First-principles data

NaCl-type RbI / HSEsol / computed band gap: 4.8 eV [experiment: band gap 6.1 eV (rocksalt)]
olivine-type Cd2GeO4 (space group Pnma) / PBE0 / computed band gap: 3.5 eV [experiment: band gap 3.15 eV (indirect)]
pyrochlore Sn2Ta2O7, based on the r2SCAN crystal structure / evGW0 / computed band gap: 2.8 eV
kesterite-type Cu2ZnGeS4, based on the r2SCAN crystal structure / HISS / computed band gap: 2.5 eV [experiment: band gap 1.85 eV (kesterite, direct)]
Mg3Sb2 (space group P-3m1) / PBEsol / computed band gap: 0.1 eV [experiment: band gap 0.82 eV (hexagonal)]
BiSeI (space group #62), r2SCAN+rVV10 optimized structure / G0W0 from r²SCAN, plus r²SCAN's shift by spin-orbit coupling / computed band gap: 1.6 eV [experiment: band gap 1.31 eV (single crystal, optical measurement)]
CaB6 (space group Pm-3m) / PBEsol / computed band gap: 0.0 eV [experiment: band gap 1.15 eV (cubic hexaboride, single crystal, ARPES combined with RIXS and x-ray absorption)]
vacancy-ordered double perovskite Rb2TeBr6, r2SCAN+rVV10 optimized structure / DD-RSH-CAM with spin-orbit coupling / computed band gap: 3.2 eV [experiment: optical gap 2.07 eV (powder, UV-visible absorption edge)]
NaSb (space group #14), r2SCAN+rVV10 optimized structure / QSGW with the vertex / computed band gap: 1.1 eV [experiment: band gap 0.8 eV (monoclinic, approximate)]
SrIn2As2 (space group #194) / HSE06+D3 / computed band gap: 0.5 eV
MgGa2S4 (space group #15) / PBE / computed band gap: 2.0 eV
tetragonal SrC2 (space group I4/mmm) / rev-vdW-DF2 / computed band gap: 1.6 eV
KF (space group #225) / PBEsol / computed band gap: 6.2 eV [experiment: band gap 10.7 eV (rocksalt)]
triphylite (LiFePO4), DFT+U geometry obtained with the r2SCAN functional / mBJ / computed band gap: 3.1 eV
monoclinic GaTe (space group C2/m) / PBE / computed band gap: 1.2 eV [experiment: band gap 1.66 eV (298 K)]
Ba2HgS5 (space group #62) / r²SCAN+rVV10 / computed band gap: 1.9 eV
Na2Ga2GeS6 (space group Fdd2), on the r2SCAN structure / G0W0 from r²SCAN / computed band gap: 4.6 eV [experiment: band gap 3.29 eV (orthorhombic)]
paratellurite (TeO2), based on the r2SCAN crystal structure / B3LYP / computed band gap: 4.6 eV [experiment: optical gap 3.5 eV]
β-GeTe / HSEsol / computed band gap: 0.3 eV [experiment: GeTe (amorphous): optical gap 0.7 eV (298 K, Tauc extrapolation, optical absorption)]
beta-GaS (space group #194) / r²SCANh / computed band gap: 2.6 eV [experiment: band gap 2.53 eV]
Ba3P3O10Cl (space group #29) / HSE06 / computed band gap: 7.0 eV
half-Heusler ZrCoSb (space group #216) / B3LYP / computed band gap: 2.0 eV
TlBiS2 (space group #166), r2SCAN+rVV10 optimized structure / mBJ / computed band gap: 1.0 eV [experiment: band gap 0.4 eV]
SrIn2O4 (space group Pnma), on the r2SCAN structure / r²SCANh / computed band gap: 3.4 eV [experiment: band gap 3.6 eV (tunnel structure)]